Calculated properties

PdSi (space group P2_13) by DFT-r2SCAN => magnetic moment 0.0 μ_B/atom
Mg2O3Zn (space group P-3m1), (10-12) slab by DFT-r2SCAN => surface formation energy 1.0 J m-2
GeTe4Zr (space group Cmc2_1) by DFT-HSE06 => calculated Eg 0.7 eV; vs expt.: optical gap = 0.5 eV (roughly, an indirect gap, at room temperature, from a Tauc plot, on bulk flakes)
CaN3Ta2 (space group P6_3/mcm) by DFT-r2SCAN => formation energy -1.4 eV per atom
P4Sr3 (space group Fdd2), temperature: 900, bands: hse06, carriers: holes, doping: 19 by perturbation theory (r2SCAN) => high-frequency dielectric constant ε∞ used in the AMSET calculation 8.2
Sc4As2O9 (space group P1) by r2SCANh => static relative permittivity 11
Hf2NSn MAX phase, (10-13) slab by DFT-r2SCAN => surface formation energy 1.4 J m-2
Cl6Hg3Te2Zr (space group P2_1/c) by a photodiode's simulation (drift-diffusion, with HSE06's gap and AMSET on r2SCAN's bands) => bandwidth (BW) as a photodiode 0.75 GHz, bandwidth × quantum efficiency 0.75 GHz, saturation photocurrent density 94.8 A/cm², quantum efficiency η at λ = 266 nm 100 %
Ge8Se7S (space group P-1), temperature: 600, bands: hse06, doping: 19 by Boltzmann transport at a constant relaxation time (r2SCAN's bands fitted to HSE06's, with spin-orbit coupling) => n-type Seebeck coefficient S (10¹⁹ cm⁻³, 600 K, CRTA) -432 uV/K, conductivity mass of electrons (n = 10¹⁹ cm⁻³, T = 600 K) 0.35 m₀, n-type complexity factor Nv*K* at 600 K and n = 10¹⁹ cm⁻³ 8.2, peak thermoelectric power factor (PF) for electrons at 600 K with a constant relaxation time of 10 fs 49.9 μW/(cm K²), best-axis power factor S²σ at optimal electron doping at 600 K for a relaxation time of 10 fs 72.3 μW/(cm K²), n-type power factor anisotropy at 600 K (best-axis peak over worst-axis value at the same doping) 2.3
NaCaBi (space group P-62m) by DFT-r2SCAN => magnetic moment 0.0 μ_B/atom
CCo6Ta2 (space group Fm-3m) by DFT-r2SCAN => volume 11 A^3/atom
Ba3O6Sc2 (space group I4/mmm) by DFT-HSE06 => volume 17 A^3/atom
wadsleyite (Mg2SiO4) (space group Imma) by Boltzmann equation in r2SCAN => relative coherence contribution to the lattice thermal conductivity at 300 K (r2SCAN) 4.23 %, ratio of κL in the most conductive direction to that in the least conductive at 300 K (Boltzmann transport, r²SCAN) 1.37, lowest directional κL at 300 K (r2SCAN, phonon BTE) 17.80 W/(m K), mean relative phonon linewidth at 300 K (r2SCAN) 0.8 %, Tr(κL)/3 at 300 K from DFT (r2SCAN) and the Boltzmann transport equation 20.28 W/(m K); vs expt.: Mg2SiO4 (forsterite, Pnma): thermal conductivity = 5.12 W/(m K)
AuBiTl3 (space group C2/m) by Meep, on r2SCAN => contrast of the reticle's dense line/space pattern 93.9 %, mask-induced best-focus difference between two pitches 17.0 nm
RbSb2Se4 (space group P-1) by DFT-r2SCAN => lattice contribution to the thermal conductivity along a at 300 K (Boltzmann transport, r2SCAN functional) 0.39 W/(m K), lattice thermal cond. κ_latt ∥ b (T = 300 K, r2SCAN, Boltzmann eq.) 0.68 W/(m K), c-axis lattice thermal conductivity at 300 K from the Boltzmann transport equation with r2SCAN 0.46 W/(m K), κ-weighted median phonon MFP (r2SCAN, BTE, 300 K) 7.9 nm, mean κ_lat at 300 K with no phonon–isotope scattering (r2SCAN phonon BTE) 0.51 W/(m K), four-phonon scattering rate of heat-carrying phonons normalized to their total rate at 300 K (Boltzmann equation, r2SCAN functional) 11.6 %
Ca3Ga2Pd2 (space group Pbcm) by DFT-r2SCAN => bulk modulus B 59 GPa
ε-Lu2S3 by DFT-r2SCAN => interband spacing to the next-higher band at the electron band edge 0.23 eV, smallest separation ΔE_min to the next band for near-edge hole states 0.00 eV, smallest principal effective mass of holes 1.01 m₀, highest hole effective mass in any crystal direction 1.06 m₀, magnitude of the exchange splitting of the valence band edge 0.00 eV, splitting between the top two valence bands at the VBM 0.04 eV
N2SrTi (space group P4/nmm) by a thermal average over PBEsol's bands (fitted to HSE06's, with spin-orbit coupling) => valence-band conductivity effective mass based on HSE06 bands 0.682 m₀
C14 Co2Mg by DFT-r2SCAN => bulk modulus B 124 GPa
Ba2InSe5Sm (space group Cmc2_1) by DFT-r2SCAN => high-frequency dielectric constant 6.21
SnY3 (space group Pm-3m) by DFT-PBEsol => bulk modulus B 57 GPa
Cu2FeNa3O6 (space group C2/m) by r2SCAN+U => volume 10 A^3/atom
cubic Gd2O3 by Boltzmann equation in r2SCAN => mean relative phonon linewidth at 300 K (r2SCAN) 1.5 %
AlC2Nb4 (space group P6_3/mmc) by DFT-r2SCAN => net transport spin polarization along the majority-spin direction 0.00 %, minimum directional plasma frequency 2.28 eV, largest principal plasma frequency 4.63 eV, product of bulk resistivity and electron mean free path 13.5 10⁻¹⁶ Ω m², resistivity–mean free path product along the most favorable axis 10.2 10⁻¹⁶ Ω m², product of bulk resistivity and mean free path along the least favourable axis 37.1 10⁻¹⁶ Ω m²
Sr4Rh (space group Cmce) by r2SCAN+rVV10 => ρ 3.43 g/cm3, energy above the convex hull of competing phases 8 meV per atom, E_coh 2.85 eV per atom, N(EF) 0.69 per eV per atom
MgIn2O4 (space group Imma) by DFT-r2SCAN => ρ 6.02 g/cm3, energy above the convex hull of competing phases 33 meV per atom, E_coh 4.69 eV per atom
Pb2PtO4 (space group Pbam) by DFT-HSE06 => calculated Eg^dir 1.55 eV, calculated band gap including spin-orbit coupling 1.39 eV
In4AsP3 (space group Amm2) by r2SCANh => volume 26 A^3/atom
Ba3Zr2O7 (space group I4/mmm), (001) surface by r2SCAN+rVV10 => ionization energy 4.1 eV
BiCs5O (space group Immm) by DFT-HSE06 => calculated Eg^dir 0.69 eV
Ag2BeSiTe4 (space group I-4) by r2SCAN+rVV10 => lattice contribution to the thermal conductivity along a at 300 K (Boltzmann transport, r2SCAN functional) 1.57 W/(m K), lattice thermal cond. κ_latt ∥ b (T = 300 K, r2SCAN, Boltzmann eq.) 1.57 W/(m K), c-axis lattice thermal conductivity at 300 K from the Boltzmann transport equation with r2SCAN 1.31 W/(m K), κ-weighted median phonon MFP (r2SCAN, BTE, 300 K) 38.2 nm, mean κ_lat at 300 K with no phonon–isotope scattering (r2SCAN phonon BTE) 1.50 W/(m K), four-phonon scattering rate of heat-carrying phonons normalized to their total rate at 300 K (Boltzmann equation, r2SCAN functional) 23.1 %
Ag2AlBS4 (space group I-4) by HSE06, with r2SCAN's spin-orbit correction => calculated absorber energy bandgap (Eg) in the photodiode 3.19 eV